Simulation summary

rock-salt ZnS (Fm-3m) was studied in PBE+D3(BJ) (remark: without LO-TO splitting), where its highest optical phonon frequency at Γ equals 114 cm⁻¹. In experiments on ZnS (F-43m), the highest zone-centre phonon is 278 cm⁻¹ (at 16 K, by Raman scattering). Within DFT (PBEsol), AgThCuS₃ (Cmcm) (remark: without LO-TO splitting) is found to have a highest optical phonon frequency at Γ of 299 cm⁻¹. Within DFT (PBE), L10 NiFe (P4/mmm) (+0.5% biaxial strain in the (001) plane) (remark: without LO-TO splitting) is found to have a highest optical phonon frequency at Γ of 284 cm⁻¹. Within r2SCAN meta-GGA, hexagonal close-packed Re ((0001)-plane biaxial strain: +1.5%) (remark: without LO-TO splitting) is found to have a highest optical phonon frequency at Γ of 102 cm⁻¹.